First-principles data

[r2SCAN+D3(BJ)-ATM] orthopyroxene MgGeO₃, under biaxial strain of -2.25% in the (001) plane: electron effective mass m* = 0.40 m_0
[DFT (PBEsol)] Ba₂LiO₂F (R3̄m): electron effective mass m* = 0.53 m_0
[LDA+U] Sr₂NiPtO₆ (P3̄m1), in the unit cell of Ba₂NiPtO₆: electron effective mass m* = 1.39 m_0
[rev-vdW-DF2] C₁₀HgMn₂O₁₀ (P1̄), at a pressure of 1.5 GPa (remark: doubtful): electron effective mass m* = 2.48 m_0
[SCAN] Si₄AsN₃O₂ (Cc), P1 ordering, 31% unlike pairs: electron effective mass m* = 2.11 m_0
[DFT (LDA)] KRb5Ag2Br4 (C2/m): electron effective mass m* = 0.62 m_0
[DFT (PBEsol)] K₃NbO₂SeS (Cmm2): electron effective mass m* = 1.39 m_0
[r2SCAN+D3(BJ)] GaAl₂Se₃ (C2/m), in the unit cell of GaAl₂Te₃: electron effective mass m* = 0.34 m_0
[HLE16] Mn₂HgS₂Te (Imm2) (remark: not the ground state; doubtful): electron effective mass m* = 1.50 m_0
[DFT (r2SCAN)] Bi₂Si₃O₉ (P6₃/m), +2.4% [11̄00] uniaxial strain, lateral dimensions fixed: electron effective mass m* = 0.86 m_0
[MS1] C₂H₆Se₆ (P2₁/c): electron effective mass m* = 1.60 m_0
[DFT (LDA)] InAu₃O₆ (P1̄) (remark: doubtful): electron effective mass m* = 0.82 m_0
[DFT (PBEsol)] Cu3TeS3F (R3m): electron effective mass m* = 0.46 m_0
[DFT (r2SCAN)] Cu₂MnTiS₄ (Fmm2), in the unit cell of Cu₂MnZrS₄: electron effective mass m* = 0.83 m_0
[DFT (r2SCAN)] B1 ZnO, -1% uniaxial deformation along [111]: electron effective mass m* = 0.22 m_0; vs expt.: unstrained ZnO (P63mc): electron mass 0.3 m_e
[DFT (LDA)] C₁₄H₁₆Cl₂N₂O₆ (P1̄), at a pressure of 2 GPa (remark: doubtful): electron effective mass m* = 5.93 m_0
[DFT (PBEsol)] Ga5P2AsSb2 (I-4m2) (remark: doubtful: the gap is so narrow that the bands may be inverted): electron effective mass m* = 0.03 m_0
[DFT (PBEsol)] β-Ga₂Se₃ (Cc), +2% uniaxial deformation along [001]: electron effective mass m* = 0.12 m_0
[rVV10] C26H8Br2F14N2O4 (P-1), at 0.5 GPa (remark: doubtful): electron effective mass m* = 2.02 m_0
[TASK] ferroelectric LiTaO3 (R3c), -1% uniaxial strain along [1-100]: electron effective mass m* = 1.05 m_0
[DFT (r2SCAN)] YSc6InN8 (C2/m), +1% biaxial strain in the (001) plane: electron effective mass m* = 0.32 m_0
[DFT (PBEsol)] Na₂ScInCl₆ (R3), +2.25% uniaxial deformation along [11̄00] (remark: doubtful): electron effective mass m* = 4.84 m_0
[MN15-L] MgCd₃SeTe₃ (P3m1): electron effective mass m* = 0.14 m_0
[rev-vdW-DF2] MoH₃F₃ (R3m), at a pressure of 12 GPa: electron effective mass m* = 2.45 m_0